DFT results

Crystal & Space group & System & Method & Remark & Result & observed \\
\hline
C$_{20}$H$_{12}$N$_{4}$S$_{4}$ & C2/c & at 1 GPa & HSE06+D3(BJ) & - & theoretical band gap 1.8 eV & - \\
BaSrGa$_{4}$O$_{8}$ & P1 & lattice parameters set to BaSrAl$_{4}$O$_{8}$ values & HSE06+BSE & - & refractive index at λ = 589 nm from the Bethe–Salpeter equation 1.926 & - \\
TaPt$_{2}$Se$_{3}$Te$_{3}$ & Cm & - & r2SCAN+D3(BJ)-ATM+SOC & - & DOS within ~0.2 eV of E$_{F}$ 0.482 states/eV per atom & - \\
Mg$_{4}$RuAg$_{3}$ & P4/mmm & - & LDA & doubtful: it includes the strain energy of another functional's geometry & E$_{form}$ -0.1 eV atom⁻¹ & - \\
Na$_{2}$ScTiS$_{4}$ & P2/m & - & PBEsol & - & atomic volume 19 A^3/atom & - \\
W$_{2}$CrSe$_{4}$Te$_{2}$ & P3m1 & at 6 GPa & HSE06 & - & theoretical band gap 1.1 eV & - \\
Y2GeBr2 & P-3m1 & - & r2SCAN+D3(BJ) & - & theoretical direct band gap 0.750 eV & - \\
NbTiCo10 & R-3 & - & PBEsol & - & net spin moment 0.9 μ_B/atom & - \\
Ta$_{2}$Ni$_{3}$PdAu$_{2}$ & I2$_{1}$2$_{1}$2$_{1}$ & - & PBEsol & - & E$_{form}$ -0.2 eV atom⁻¹ & - \\
Cd$_{7}$STe$_{6}$ & I$\bar{4}$m2 & - & r²SCAN & - & theoretical band gap 1.1 eV & - \\
NaHg$_{2}$GaO$_{4}$ & I$\bar{4}$2m & - & LDA & doubtful: the gap is so narrow that the bands may be crossed or inverted & theoretical band gap 0.1 eV & - \\
Sn$_{6}$Cd$_{2}$TeSe$_{7}$ & I4/mmm & - & PET-OMAD-S (machine-learned potential) & without LO-TO splitting & highest Γ-point phonon frequency 140 cm⁻¹ & - \\
CoNiGeSi & Pm & - & MACE-MPA-0 (machine-learned potential) & - & G$_{Hill}$ 75.66 GPa; aggregate Young's modulus Y (VRH) 196.7 GPa; ν (Hill average) 0.300; isotropic aggregate V$_{P}$ 6.062 km s⁻¹; transverse sound velocity v$_{t}$ of the polycrystalline aggregate 3.241 km s⁻¹; elastic Debye temperature θ$_{D}$ 463.4 K & - \\
TaTiNb$_{5}$Pd & Immm & - & vdW-DF2 & - & DOS within ~0.2 eV of E$_{F}$ 1.283 states/eV per atom & - \\
CaAuBi & P6$_{3}$/mmc & lattice parameters set to CaAgBi values & r²SCAN & - & mean nearest-neighbor separation 3.012 Å; average Au-site bond length (3 nearest neighbors) 2.794 Å & - \\
Ta$_{2}$Cu$_{2}$C & R$\bar{3}$m & - & BEEF-vdW & - & DOS within ~0.2 eV of E$_{F}$ 0.355 states/eV per atom & - \\
Na$_{3}$BiAs$_{6}$Se$_{12}$ & P$\bar{3}$ & - & PET-OMat-S (machine-learned potential) & without LO-TO splitting & highest Γ-point phonon frequency 269 cm⁻¹ & - \\
SnHg$_{4}$Se$_{2}$Te$_{3}$ & R3m & - & r2SCAN-L & doubtful: it includes the strain energy of another functional's geometry & E$_{form}$ -0.1 eV atom⁻¹ & - \\
AgRu & P4/mmm & - & PBEsol & - & DOS within ~0.2 eV of E$_{F}$ 1.363 states/eV per atom; mean Fermi speed 3.740 10⁵ m/s; DOS spin polarization near E$_{F}$ 4.01 % & - \\
EuSrTi2O6 & I-42m & -1.5% biaxial strain in the (001) plane & PBEsol & - & unit cell dimension a 5.375 Å; c lattice constant 7.931 Å; D$_{calc}$ 6.253 g/cm^3; mean nearest-neighbor separation 2.059 Å; d$_{min}$(Eu–first shell) 2.479 Å; distance from europium to the furthest atom in its first coordination sphere 3.032 Å & - \\
WIrCoCu & F$\bar{4}$3m & at 4 GPa & r2SCAN-L & - & net spin moment 0.3 μ_B/atom & - \\
SnZrO$_{3}$ & P4mm & ε_[110] = +1%, uniaxial & r²SCAN & - & theoretical direct band gap 2.363 eV & - \\
Mo$_{2}$InC & P6$_{3}$/mmc & - & PBEsol & - & D$_{calc}$ 9.246 g/cm^3; mean nearest-neighbor separation 2.315 Å; unit cell dimension a 3.089 Å; c lattice constant 13.86 Å; average Mo-site bond length (3 nearest neighbors) 2.105 Å & - \\
TaPtSe4 & P2/m & - & r²SCAN & doubtful: it includes the strain energy of another functional's geometry & E$_{form}$ -0.6 eV atom⁻¹ & - \\
In$_{2}$Ga$_{2}$PSb$_{3}$ & R3m & - & PET-OMAD-S (machine-learned potential) & - & atomic volume 29 A^3/atom & - \\
Rh$_{7}$Ag & Fm$\bar{3}$m & - & LDA+SOC & - & atomic volume 14 A^3/atom & - \\
C2N4O4S3 & C2/c & - & HSE06+D3(BJ) & - & lowest Γ-point phonon frequency excluding acoustic modes (imaginary reported as negative) 35.37 cm⁻¹ & - \\
TiMoNbO$_{6}$ & P$\bar{3}$1c & - & PBEsol & not the ground state & atomic volume 11 A^3/atom & - \\
InAlTe$_{2}$ & I$\bar{4}$2d & - & HSE06 & - & theoretical band gap 1.8 eV & - \\
Sr2PtAuGa12 & I4/mmm & +2% biaxial strain in the (100) plane & PET-OMat-S (machine-learned potential) & - & strain-induced change in total energy 3.821 meV per atom; average in-plane normal stress (+ tensile, − compressive) 1.519 GPa & - \\
TiCo$_{6}$Pt$_{5}$ & Cmmm & - & PBEsol & - & lowest Γ-point phonon frequency excluding acoustic modes (imaginary reported as negative) 88.79 cm⁻¹ & - \\
scandium phosphide (ScP) & P$\bar{6}$m2 & - & CHGNet 0.3.0 (machine-learned potential) & - & atomic volume 20 A^3/atom & ScP (Fm-3m): volume = 18.74 Å³/atom (diffraction) \\